We ran PBEsol on CoPtNi3Al5 (space group I4mm) ((001) in-plane biaxial strain of +1.5%) and found that its volume is 12.2 Å³ per atom.
We ran HISS on ZrHfSe2Te2 (space group P2/m) and found that its calculated band gap is 0.23 eV.
We ran MACE-MPA-0 (machine-learned potential) on ZrTi2MoZn2 (space group Cmmm) (+3% uniaxial strain along [001], other dimensions held) and found that its energy relative to the unstrained cell is 9.472 meV/atom and its uniaxial stress, positive in tension is 6.009 GPa.
We ran r²SCAN+rVV10 on Fe3CuPtNi7 (space group Pmmm) and found that its volume is 11.3 Å³ per atom.
When InAl2B2BiSb4 (space group Imm2) is calculated with r2SCAN, the volume is 25.8 Å³ per atom.
We ran PET-MAD-S 1.6 (machine-learned potential) on Cu2ZnGeSTe3 (space group Amm2) and found that its formation energy is -0.27 eV per atom.
When Zr3Pt (space group Cmcm) is calculated with HSE06, the lowest optical phonon at the zone centre (negative if imaginary) is 66.28 cm⁻¹.
When Co2Ir3Al4 (space group Pmmm) is calculated with mBEEF, the density of states within about 0.2 eV of the Fermi level is 0.484 states/eV per atom, the spin polarisation near the Fermi level is -35.96 % and the largest spin moment on one atom is 2.050 μB.
We ran SCAN+rVV10 on C10H10Cl2HgN6O2 (space group P-1) (at 6 GPa) and found that its mean electron effective mass is 4.14 electron masses.
When LaRuPtSi2 (space group P4/nmm) is calculated with r²SCAN+rVV10, the formation energy is -1.07 eV per atom.
We ran LAK on orthorhombic MgSiN2 (space group Pna21) and found that its onset of strong absorption (10 per μm) is 6.415 eV, its reflectance at 589 nm is 10.76 %, its refractive index at 589 nm is 1.976, its extinction coefficient at 589 nm is 0.000, its refractive index at 193 nm is 2.667 and its extinction coefficient at 193 nm is 0.152.
When C18H10Te4 (space group P-1) is calculated with r²SCAN+D3(BJ)-ATM, the volume is 13.1 Å³ per atom.
In the lab, unstrained LiCrO2 (R-3m) shows an ordered moment of 2.68 μB (for Cr, give or take 0.13). We ran HSE03 on layered LiCrO2 (space group R-3m) (-1.6% uniaxial strain along [0001]) (remark: not the ground state) and found that its largest spin moment on one atom is 2.869 μB.
When YAuO2 (space group P63/mmc) is calculated with AM05, the calculated band gap is 2.75 eV.
When In2Au4SbBi (space group Fmmm) is calculated with PBEsol, the volume is 23.1 Å³ per atom.
When La4BiSe2S (space group Fmmm) is calculated with SevenNet-l3i5 (machine-learned potential), the formation energy is -1.77 eV per atom.